Crystal  Space group  System  Functional  Remark  Result  lab value
beta-H2NiO2  -  isolated sheet, 1 layer  r2SCAN+rVV10  -  effective mass of electrons 0.70 m0  -
cubic rubidium calcium fluoride  -  neutral V_F, 40-atom cell, from the pure elements  r2SCAN+D3(BJ)-ATM  -  defect formation enthalpy ΔHf 6.83 eV  -
In4GaAs5  Imm2  (100) surface, 8.6 Å film  DFT-r2SCAN  doubtful: it includes the strain energy of another functional's geometry  γ_surf 0.57 J/m^2  -
boron phosphide  -  isolated sheet  PBE+D4  -  mean in-plane stiffness (2D Young's modulus) 139.6 N/m  -
CuPt-ordered GaInSb2  -  -  DFT-PBEsol  -  lattice parameter a 4.459 Å; c 21.88 Å; crystal density 5.660 g/cm^3; nearest-neighbor distance averaged over all atoms 2.690 Å; shortest interatomic distance 2.645 Å  -
C2NbSi  R3m, No. 160  (11-20) surface plane, 8.0 Å film  PET-OMat-S (machine-learned potential)  -  γ_surf 1.73 J/m^2  -
bcc molybdenum  -  (110) surface plane, 11.2 Å film  DFT (LDA)  doubtful: it includes the strain energy of another functional's geometry  γ_surf 3.34 J/m^2  Mo (Im-3m): mean surface energy = 3 J/m²
As2CoNiSi2  R3m, No. 160  neutral V_Si (next to 6 As, 3 Co and 1 Ni), 24-atom cell  DFT-PBE  -  density of electronic states g(E) within roughly 0.4 eV on either side of the Fermi level 0.480 states/eV per atom  -